DFT results

Within DFT (LDA), Mo2SeTe3 [P3m1] is found to have an energy of formation of -0.35 eV per atom. CrTeO₄F [C2/c, no. 15] was studied in PBE+U, where its net moment equals 0.00 μB per atom. CdBe₃SSe₃ [R3m, no. 160] was studied in PET-OMAD-S+D3(BJ) (machine-learned potential), where its energy of formation equals -0.70 eV per atom. Hf₃CN₂ [C2/m, no. 12] was studied in DFT-r2SCAN, where its density of states within about 0.4 eV of the Fermi level equals 0.246 states/eV per atom and its energy relative to the C2/m order with 50% unlike pairs equals 8.811 meV/atom. Within DFT (LDA), Ga₃PAsSb [P3m1, no. 156] (in the In₃PAsSb lattice) (remark: doubtful) is found to have an elastic constant C44 of 26.77 GPa, a Poisson's ratio (Hill average) of 0.067, a longitudinal speed of sound in a polycrystal of 3.572 km/s, a transverse speed of sound in a polycrystal of 2.433 km/s and an elastic Debye temperature of 258.1 K. InCrBr₃ [P2₁/c, no. 14] (under biaxial strain of -1.5% in the (001) plane) was studied in rev-vdW-DF2, where its volume equals 27.9 Å³ per atom. Rb₅Hg₃ [P3m1, no. 156] was studied in r2SCAN+D4, where its density of states within about 0.2 eV of the Fermi level equals 0.601 states/eV per atom. monoclinic gallium oxide (under biaxial strain of -2% in the (100) plane) was studied in PET-OMAD-S (machine-learned potential), where its volume equals 10.4 Å³ per atom. As measured, unstrained Ga2O3 (C2/m) has a volume of 10.44 Å³/atom (273 K, diffraction).